SnIrS$_4$ (space group #10) by r²SCAN+rVV10 -> calculated band gap 0.00 eV
CaCuPtO4 (space group C2/c) by HSE06 -> calculated band gap 2.84 eV
CsTaNiS$_3$ (space group #11) by HSE06 -> calculated band gap 0.00 eV
CsZn4SbO7 (space group P63mc) by HSE06 -> calculated band gap 2.75 eV
GdCoSi$_2$ (space group #63) by r2SCAN -> calculated band gap 0.00 eV
Tl$_2$Ba(CO$_3$)$_2$ (space group #166) by r2SCAN -> calculated band gap 3.42 eV
TaAuZn2 (space group P4/mmm) by r2SCAN -> calculated band gap 0.00 eV
C$_{14}$H$_{18}$N$_2$OS (space group #2) by r²SCAN+rVV10 -> calculated band gap 3.05 eV
BaCuMg$_2$Se$_4$ (space group #63) by HSE06 -> calculated band gap 0.00 eV
C$_{14}$H$_{28}$N$_2$O$_6$ (space group #2) by HSE06 -> calculated band gap 6.81 eV
AcUZrO$_6$ (space group #163) by r²SCAN+U -> calculated band gap 2.54 eV
Cs$_3$NbSe$_4$ (space group #62) by HSE06 -> calculated band gap 2.95 eV
MnAuSe$_2$ (space group #166) by r2SCAN -> calculated band gap 0.00 eV
PrAgOSe (space group #129) by HSE06 (remark: 4f levels left out) -> calculated band gap 2.08 eV
Mg$_6$Si$_2$N (space group #225) by r2SCAN -> calculated band gap 0.00 eV
C$_9$H$_9$Br$_3$ (space group #2) by r²SCAN+rVV10 -> calculated band gap 3.42 eV
ordered Ba$_{0.8}$Ca$_{0.2}$Se (space group #166) by HSE06 -> calculated band gap 2.71 eV
Sc$_4$Hf$_3$NbN$_8$ (space group #166) by r2SCAN -> calculated band gap 0.00 eV
BaIn$_2$O$_4$ (space group #227) by HSE06 -> calculated band gap 3.07 eV [experiment: BaIn2O4 (monoclinic, P21/c): band gap 2.8 eV (powder, diffuse reflectance)]
KSr$_2$AcTe$_4$ (space group #10) by r²SCAN+rVV10 -> calculated band gap 1.47 eV
Ag$_4$Si (space group #114) by HSE06 -> calculated band gap 0.00 eV
K$_4$V$_2$O$_5$S$_2$ (space group #12) by HSE06 -> calculated band gap 2.79 eV
CsNCl (space group #14) by HSE06 -> calculated band gap 5.39 eV
CsK$_3$Na$_2$Sb$_2$ (space group #156) by r²SCAN+rVV10 -> calculated band gap 0.80 eV